Simulation summary

| Formula | Space group | Functional | Volume [Å³ per atom] | expt. |
|---|---|---|---|---|
| Sr-Rh-Cu compound Sr2RhCu | Amm2, no. 38 | r2SCAN meta-GGA | 26.8 | - |
| SrS3O10 | P21/c | r2SCAN meta-GGA | 15.2 | - |
| CeHBrCl | P-6m2, no. 187 | r²SCAN+rVV10 | 23.2 | - |
| Y2MgAg2 | P4/mbm | r2SCAN meta-GGA | 24.3 | - |
| AuNb4Te8 | R-3m | r²SCAN+rVV10 | 27.6 | - |
| lanthanum gold fluoride LaAu3F12 | R-3c, no. 167 | r2SCAN meta-GGA | 16.6 | volume 16.44 Å³/atom (diffraction) |
| zirconium nickel germanide Zr3Ni4Ge4 | Immm, no. 71 | r2SCAN meta-GGA | 15.0 | - |
| BaLa2VN4 | Cmcm | r2SCAN meta-GGA | 17.8 | - |
| strontium gold silicide SrAu6Si | R-3m, no. 166 | r2SCAN meta-GGA | 21.6 | - |
| Ba2Sr3CaS6 | C2/m | r²SCAN+rVV10 | 28.3 | - |
| BaPbP2O7 | Pnma, no. 62 | r2SCAN meta-GGA | 15.7 | - |
| rubidium praseodymium samarium telluride Rb3PrSm2Te6 | C2/m, no. 12 | r²SCAN+rVV10 | 38.4 | - |
| BaAuO2 | P63/mmc | r2SCAN meta-GGA | 23.4 | - |
| copper bromide Cu2Br3 | Imm2, no. 44 | r²SCAN+rVV10 | 24.4 | - |
| LiAgP2S6 | C2/c, no. 15 | r2SCAN meta-GGA | 21.1 | - |
| neptunium hafnium zirconium nitride Np3HfZr2N6 | C2/m, no. 12 | r2SCAN meta-GGA | 13.4 | - |
| CuNiP2O7 | C2, no. 5 | r²SCAN+U | 10.6 | - |
| V-Mo-Ru compound V2MoRu5 | Fmm2, no. 42 | r2SCAN meta-GGA | 13.8 | - |
| Pa4PuO10 | R-3m | r2SCAN meta-GGA | 13.6 | - |
| MoRh2Zn2 | Cmmm | r2SCAN meta-GGA | 14.6 | - |
| La-Ir-Al compound LaIrAl | Pnma, no. 62 | r2SCAN meta-GGA | 21.0 | - |
| strontium silver tin antimonide Sr2Ag4SnSb3 | P-4m2, no. 115 | r²SCAN+rVV10 | 25.5 | - |
| lanthanum gold zinc germanide La2AuZn3Ge4 | P-4m2, no. 115 | r2SCAN meta-GGA | 20.1 | - |
| Ti-Zn-Al compound Ti2Zn2Al7 | C2/m, no. 12 | r2SCAN meta-GGA | 16.2 | - |
| RhGaGe | Ima2 | r2SCAN meta-GGA | 15.7 | - |
| La2Ni3CuSn4 | P-4m2 | r2SCAN meta-GGA | 20.5 | - |
| La-Fe-Ga compound La8FeGa2 | C2/m, no. 12 | r2SCAN meta-GGA | 30.2 | - |
| orthorhombic La2CuO4 | - | r2SCAN meta-GGA | 13.6 | volume 13.58 Å³/atom (diffraction) |
| Ca-Au-Zn compound Ca6Au3Zn | P21/m, no. 11 | r2SCAN meta-GGA | 29.1 | - |
| yttrium nickel fluoride Y2NiF8 | C2/m, no. 12 | r²SCAN+U | 13.0 | - |
| yttrium magnesium iron oxide YMgFe2O6 | P1, no. 1 | r²SCAN+U | 10.6 | - |
| Cs2HI | R-3m, no. 166 | r²SCAN+rVV10 | 42.9 | - |